Compound, Space group, Functional, Remark, Calculated band gap Eg [eV], measured
Ba₂ZnRhO₆, Fm3̄m, hybrid DFT (HSE06), -, 1.2, -
C14H12Cl2CuN4S2, P21, hybrid DFT (HSE06), -, 2.4, -
C₉H₁₇B₁₀NO, P1̄, hybrid DFT (HSE06), -, 4.6, -
SrMoO₃(SeO₃), P1̄, DFT (r2SCAN), -, 2.7, -
Tl₃VS₄ (thallium vanadium sulfide), I4̄3m, hybrid DFT (HSE06), -, 2.7, "band gap = 1.76 eV (cubic, photoconductivity)"
CsTlGeBr₂Cl₂, I4mm, hybrid DFT (HSE06), -, 2.2, -
AgC₄NH₃I, P1̄, hybrid DFT (HSE06), -, 2.6, "optical gap = 2.92 eV (powder, diffuse reflectance)"
MgNiCl₄, Imma, r2SCAN+U, -, 3.4, -
ZnSnF₄, C2/c, hybrid DFT (HSE06), -, 4.3, -
Rb3Pu2ZrSe6, C2/m, r2SCAN+rVV10, -, 0.0, -
Tl₃Nd₂AcTe₆, C2/m, r2SCAN+rVV10, 4f levels left out, 1.0, -
η-W₆Co₆C, -, DFT (r2SCAN), -, 0.0, -
In₆WO₁₂, R3̄, hybrid DFT (HSE06), -, 3.7, -
C₈H₈ClCuN₂, P1̄, r2SCAN+rVV10, -, 3.1, -
NaLiWS₄, Cmcm, hybrid DFT (HSE06), -, 2.4, -
SrNbF₆, R3̄m, hybrid DFT (HSE06), -, 2.3, -
SrPbBr₂F₂, P4mm, DFT (r2SCAN), -, 3.8, -
Y₂MoO₆, I4₁/acd, hybrid DFT (HSE06), -, 3.7, -
CoMnCr₂Se₆, R3, hybrid DFT (HSE06), -, 0.0, -
ZnMn₂O₄ (zinc manganese oxide), Fddd, r2SCAN+U, -, 1.5, "ZnMn2O4 (spinel, I41/amd): band gap = 1.7 eV (p-type)"
Pt₂AuBi₈, C2/m, r2SCAN+rVV10, -, 0.0, -
Ir₂Pt, I4/mmm, DFT (r2SCAN), -, 0.0, -
RbAgYCl₆, C2, hybrid DFT (HSE06), -, 1.6, -
CuMn2F9, P-3m1, hybrid DFT (HSE06), -, 0.0, -
Rb₃La₂SmS₆, C2/m, r2SCAN+rVV10, 4f levels left out, 2.8, -
MgInMoO₄, Imma, r2SCAN+U, -, 2.1, -
C10H18N2O2, P-1, hybrid DFT (HSE06), -, 5.7, -
Cr₂IrTe₆, C2/m, hybrid DFT (HSE06), -, 0.0, -
C₁₂H₉Cl₂N₅OZn₂, C2/c, hybrid DFT (HSE06), -, 4.2, -
Mg₃VN₃, Cmcm, hybrid DFT (HSE06), -, 1.4, -
YBrF₂, R3̄m, hybrid DFT (HSE06), -, 6.2, -
LaNiRhSi2, P4/nmm, hybrid DFT (HSE06), -, 0.0, -